Calculated properties

Crystal, Space group, Case, Method, Remark, Highest Γ-point phonon frequency [cm⁻¹], measured
Ta6PtAl, Pm-3, -, PET-OMat-S (machine-learned potential), without LO-TO splitting, 284, -
CoNi2Cu2, R-3m, -, PET-OMat-S (machine-learned potential), without LO-TO splitting, 283, -
AuMnSi, F-43m, -, GGA-PBE, without LO-TO splitting, 224, -
BiInBr6, -, "atomically thin sheet, ε_biax = +1.2% in plane", PET-MAD-S 1.6+D3(BJ) (machine-learned potential), without LO-TO splitting, 199, -
CdHgS2, P-4m2, -, MACE-MPA-0 (machine-learned potential), without LO-TO splitting, 255, -
trigonal Se, P3221, -, GGA-PBE, without LO-TO splitting, 228, "highest zone-centre phonon 237 cm⁻¹ (trigonal selenium, single crystal, A1, Raman)"
CsKHCl, P4mm, -, SevenNet-l3i5 (machine-learned potential), without LO-TO splitting, 576, -
SiGe, I-4m2, "(001) biaxial strain, ε = -0.8%", Tersoff (force field), without LO-TO splitting, 514, "Si0.5Ge0.5 (diamond-type random alloy, Fd-3m): highest zone-centre phonon 490 cm⁻¹ (film, 300 K, Raman scattering)"
Ag5AuSn2, Amm2, -, SevenNet-0 (machine-learned potential), without LO-TO splitting, 138, -
GeSi7, P-43m, "(001) biaxial strain, ε = -1.5%", LDA, without LO-TO splitting, 514, -
Sn3SiO8, R-3, -, MACE-MPA-0 (machine-learned potential), without LO-TO splitting, 708, -
Sn2HfTiO6, Pmm2, -, SevenNet-0 (machine-learned potential), without LO-TO splitting, 786, -
1T-PtSe2, P-3m1, "(0001) biaxial strain, ε = -1%", optB88-vdW, doubtful: it relaxed to a cell whose proportions differ from the given one's by over 8%; without LO-TO splitting, 219, -
cubic perovskite CsCdF3, Pm-3m, -, GGA-PBE, without LO-TO splitting, 334, -
InAlAsSb, Pmm2, -, PBE+D3(BJ), without LO-TO splitting, 329, -
TaNbGe, P3m1, -, PET-OMAD-S (machine-learned potential), without LO-TO splitting, 256, -
Hf2TiC3, P-3m1, -, PET-MAD-S 1.6 (machine-learned potential), without LO-TO splitting, 680, -
Ti2TaRh6Pt3, Pmm2, -, PET-OMat-S (machine-learned potential), without LO-TO splitting, 252, -
RbK2Mn2F7, I4/mmm, -, r²SCAN, not the ground state; without LO-TO splitting, 405, -
Cd2SSe, P-4m2, strained +2.4% in shear between [100] and [001], GGA-PBEsol, without LO-TO splitting, 252, -
zinc-blende GaAs, -, "ε_[110] = +0.8%, uniaxial", GFN1-xTB (tight binding), without LO-TO splitting, 213, unstrained GaAs (F-43m): highest zone-centre phonon 269 cm⁻¹ (far-infrared ellipsometry)
CsCl-type PdLi, Pm-3m, -, PET-OMat-S (machine-learned potential), without LO-TO splitting, 366, -
ZrCo6Ge3Si3, P-6m2, -, SevenNet-0 (machine-learned potential), without LO-TO splitting, 462, -
InAlN2, Pmc21, +2.4% biaxial (001) strain at constant perpendicular cell length, PET-OMat-S (machine-learned potential), without LO-TO splitting, 656, -